Computed values

With HSE06+BSE, we obtain for NaScSeTe (I2<sub>1</sub>2<sub>1</sub>2<sub>1</sub>) a lowest direct exciton binding energy of 0.457 eV and a photon energy of the first optically allowed exciton resonance of 2.522 eV.
With GGA-PBEsol, we obtain for WTiSi<sub>2</sub> (Imm2) a DOS near E<sub>F</sub> (about ±0.2 eV) of 0.360 states/eV per atom, an average Fermi velocity of 5.167 10⁵ m/s, a G<sub>VRH</sub> of 80.94 GPa, a Young's modulus (Voigt–Reuss–Hill average) of 212.1 GPa, a free-carrier plasma energy averaged over all directions of 4.497 eV and an orientation-averaged ρλ product of 14.89 10⁻¹⁶ Ω m².
Calculations on Ge<sub>5</sub>Sn<sub>3</sub> (R3m) with r2SCAN+rVV10 yield a DOS near E<sub>F</sub> (about ±0.2 eV) of 0.043 states/eV per atom.
Calculations on SrCaBr<sub>2</sub> (R-3m) with PET-MAD-S 1.6 (machine-learned potential) yield a formation energy from the elements of -1.7 eV/atom.
With r2SCAN meta-GGA, we obtain for Ba<sub>3</sub>SrSi<sub>2</sub>S<sub>8</sub> (C2) an average nearest-neighbor distance at the 4-coordinate Si site of 2.140 Å.
With PET-OMat-S (machine-learned potential), we obtain for LiRhS<sub>2</sub> (P-3m1) a stiffness matrix element C44 of 31.74 GPa, a ν<sub>H</sub> of 0.271, a longitudinal acoustic velocity (polycrystalline average) of 5.305 km/s, a v<sub>t</sub> (polycrystal) of 2.973 km/s and a Debye temperature (elastic) of 392.0 K.
Calculations on ZrZn<sub>2</sub>Sb (I-4m2) with r2SCAN meta-GGA yield a cell volume per atom of 19 Å³ per atom.
Calculations on CaWO<sub>4</sub> (calcium tungstate) (I4<sub>1</sub>/amd) with r2SCAN meta-GGA yield a computed band gap of 4.8 eV.
With vdW-DF2, we obtain for TiPd<sub>7</sub> (I4/mmm) (+2.4% biaxial strain in the (100) plane) a DOS near E<sub>F</sub> (about ±0.2 eV) of 0.861 states/eV per atom, an E<sub>strained</sub> − E<sub>unstrained</sub> of 6.246 meV/atom and an average in-plane normal stress (+ tensile, − compressive) of 2.538 GPa.
Calculations on Cu<sub>2</sub>ZnIn<sub>2</sub>Se<sub>2</sub>S<sub>3</sub> (Cm) with SevenNet-0 (machine-learned potential) yield a G<sub>VRH</sub> of 18.06 GPa, a Young's modulus (Voigt–Reuss–Hill average) of 48.74 GPa, a highest phonon frequency at q = 0 for the cell used in the calculation of 280.4 1/cm, an enthalpy of mixing ΔH<sub>mix</sub> from the Cm end members Cu<sub>2</sub>ZnIn<sub>2</sub>S<sub>5</sub> and Cu<sub>2</sub>ZnIn<sub>2</sub>Se<sub>5</sub> of 3.393 meV/atom, a ν<sub>H</sub> of 0.349 and a longitudinal acoustic velocity (polycrystalline average) of 3.982 km/s.
Calculations on Cu3TaSe3Te (R3m) with GGA-PBEsol yield an electron effective mass m* of 1.04 m_e.
With DFT-LDA, we obtain for SrMnSnSb (Cmcm) (remark: doubtful: it includes the strain energy of another functional's geometry) a formation energy from the elements of -0.1 eV/atom.
Calculations on Ba4TeSeH4 (Cmmm) with r2SCAN meta-GGA yield an electron effective mass m* of 0.49 m_e.
Calculations on Hg<sub>6</sub>S<sub>2</sub>SeTe<sub>3</sub> (P3m1) with GGA-PBEsol yield a formation energy from the elements of -0.1 eV/atom.
Calculations on CaIrNiSi<sub>2</sub> (I-4m2) with DFT-LDA yield a DOS near E<sub>F</sub> (about ±0.2 eV) of 0.536 states/eV per atom.
With GGA-PBEsol, we obtain for RbIn<sub>4</sub>I<sub>5</sub> (I4/m) a computed direct gap E<sub>g</sub>,dir of 1.448 eV.
Calculations on Sn<sub>2</sub>GeSi<sub>5</sub> (P3m1) (+0.8% biaxial strain in the (0001) plane) with PET-OMat-S (machine-learned potential) (remark: without LO-TO splitting) yield a highest-frequency Γ mode without LO–TO splitting of 442 1/cm.
With rSCAN, we obtain for NaCdBi (F-43m) a cell volume per atom of 30 Å³ per atom.
Calculations on MgZn<sub>3</sub>S<sub>4</sub> (P-4m2) with HSE06 hybrid DFT yield a computed direct gap E<sub>g</sub>,dir of 3.588 eV. When Zn0.75Mg0.25S (alloy, P63mc) is measured, the band gap is 3.95 eV (film, 300 K, optical transmission).
Calculations on Zn<sub>2</sub>ScPd<sub>3</sub> (P4/mmm) (on the lattice of Mg2ScPd3) with optB88-vdW yield a DOS near E<sub>F</sub> (about ±0.2 eV) of 0.453 states/eV per atom.
With PET-OMat-S (machine-learned potential), we obtain for TaGeAs (P3212) a formation energy from the elements of -0.2 eV/atom.
With DD-RSH-CAM, we obtain for La<sub>4</sub>Sc<sub>2</sub>O<sub>9</sub> (P-3m1) a computed direct gap E<sub>g</sub>,dir of 5.921 eV.
Calculations on Ga<sub>3</sub>NP<sub>2</sub> (Imm2) (on the lattice of Al3NP2) with r2SCAN meta-GGA yield an average nearest-neighbour interatomic distance of 2.086 Å and an avg. 1NN shell distance (Ga site) of 2.007 Å.
Calculations on BaSrSb<sub>2</sub>O<sub>4</sub>Cl<sub>2</sub> (Amm2) with HISS+SOC yield a lowest zone-center optical phonon frequency (negative if imaginary) of 89.47 1/cm.